| compound | symmetry | system | theory | remark | result |
|---|---|---|---|---|---|
| Zn<sub>12</sub>Sn<sub>5</sub>Si<sub>7</sub>N<sub>24</sub> | P1 | Al<sub>Si</sub> center | the study of a defect (r2SCAN+rVV10, against HSE06's band edges, with one trapped carrier's self-interaction removed) | - | defect formation energy at mid-gap under the most favorable growth conditions 0.21 eV |
| pyrochlore Nd<sub>2</sub>Ti<sub>2</sub>O<sub>7</sub> | - | - | HSE06 | 4f levels left out | calculated E<sub>g</sub> 4.47 eV |
| Co4Mn3CrS8 | P-4 | - | r2SCANh | - | volume 20.0 Å³ per atom |
| B2 RhBe | - | - | r2SCAN | - | root-mean-square band velocity at E<sub>F</sub> 7.15 10⁵ m/s; plasma frequency ω<sub>p</sub> along a 8.86 eV; plasma frequency ω<sub>p</sub> along b 8.86 eV; plasma frequency along the c axis 8.86 eV |
| In4SnSe2S6 | R3m | - | r2SCAN+rVV10 | - | ρ 4.89 g/cm^3; signed distance to the hull of all other phases (positive above) 32 meV atom⁻¹; energy of cohesion 3.58 eV/atom |
| Rb<sub>2</sub>Y<sub>3</sub>BO<sub>4</sub>N<sub>2</sub> | R-3m | - | an estimate of Ce³⁺'s light (PBEsol ΔSCF and a learned potential's force constants, scaled to measurement) | - | estimated E<sub>em</sub> (Ce³⁺, 5d→4f) 2.09 eV |
| CsSc<sub>2</sub>W<sub>6</sub>Si<sub>6</sub>N<sub>18</sub> | C2/m | - | r2SCAN | with most of the surface rearranged | area-weighted mean surface energy from the Wulff construction 0.29 J m-2; Wulff area fraction of the main facet family 91 %; Wulff shape elongation 1; Wulff crystal sphericity 0.31 |
| Al3AsSe3 | Cmc21 | - | r2SCAN+rVV10 | - | volume 24.2 Å³ per atom |
| Cs<sub>3</sub>W<sub>2</sub>Si<sub>2</sub>N<sub>8</sub> | Pmm2 | - | r2SCAN | - | enthalpy of formation -0.72 eV/atom |
| CaZrGe | P4/nmm | - | PBEsol | - | enthalpy of formation -0.57 eV/atom |
| Hf<sub>2</sub>ZrO<sub>6</sub> | Pca2<sub>1</sub> | - | r2SCAN | - | ρ 8.95 g/cm^3; signed distance to the hull of all other phases (positive above) 20 meV atom⁻¹; energy of cohesion 7.70 eV/atom |
| NaNdS2 | R-3m | - | r2SCAN+rVV10 | - | ρ 3.99 g/cm^3; signed distance to the hull of all other phases (positive above) -71 meV atom⁻¹ |